Calculated properties

Compound; Space group; System; measured; Method; Result
CuSr2O2Cl; R-3m, #166; -; -; the study of doping limits (r2SCAN, against HSE06's band edges); "p-type doping limit above the VBM 0.46 eV; n-type doping limit below the conduction band minimum 1.27 eV"
Ba9As6O25; P1, #1; -; -; derived from HSE06, and from the study of self-trapping (r2SCAN+rVV10, with the carrier's self-interaction removed), with any spin-orbit correction; calculated band gap (including any spin-orbit correction) minus the self-trapped hole level depth 2.66 eV
TiW3C4; R-3m; -; -; r²SCAN; "ρ_calc 13.07 g/cm3; energy above the convex hull of competing phases 68 meV/atom; atomisation energy per atom 7.71 eV atom⁻¹; D(E_F) 0.16 per eV per atom"
AcVO4; I41/a; -; -; r²SCAN; E_f -3.30 eV atom⁻¹
Ta3Sn2Sc2N4; P6_3/mmc, #194; -; -; a learned potential, on a structure that the potential relaxed and DFT didn't; "volume of the MLFF-optimized structure without DFT optimization 13.92 Å^3/atom; energy of formation ΔE_f from a machine-learned interatomic potential at the geometry optimized with that potential rather than DFT -1.239 eV atom⁻¹; ΔE_MLIP vs. competing phases (MLIP-relaxed, not DFT-relaxed) 109 meV/atom"
Ti2Fe4GeSi; P4/mmm; (111) surface, no spin; -; GGA-PBEsol; surface energy γ 3.14 J m-2
InY4N3; P6_3/mmc, #194; -; -; r²SCAN; E_f -1.60 eV atom⁻¹
ZnGeP2; Pna21; -; ZnGeP2 (I-42d): volume 20.05 Å³/atom (diffraction); r²SCAN; volume 19.9 Å^3/atom
Ni2CrTh4N7; Immm; (017) surface; -; r2SCAN+rVV10; surface energy γ 1.75 J m-2
BeZn3O4; Pmn2_1, #31; -; -; r²SCAN; "shear modulus of elasticity 60 GPa; Young's modulus 162 GPa"
Al2F7; R3m; -; -; r²SCAN; E_f -3.44 eV atom⁻¹
NaZn3GaSe5; P212121; -; -; r²SCAN; E_f -0.88 eV atom⁻¹
CdGa2Se4; Pc; -; "CdGa2Se4 (I-4): band gap 2.43 eV (single crystal, photoelectric measurements); CdGa2Se4 (thiogallate, I-4): smallest direct gap 2.32 eV (300 K, allowed transition, optical)"; HSE; "calculated min. direct gap 2.42 eV; calculated energy gap including spin-orbit interaction 2.30 eV"
BaTcO3; Pm-3m; -; -; r²SCAN; "ρ_calc 7.14 g/cm3; energy above the convex hull of competing phases -69 meV/atom; atomisation energy per atom 5.78 eV atom⁻¹"
Zn; P63/mmc; -; -; RPA on RPBE's orbitals, for r2SCAN+rVV10's lowest face; surface energy in the random phase approximation 0.45 J m-2
CaSrSiO4; Pnma, #62; -; -; HSE; calculated min. direct gap 5.34 eV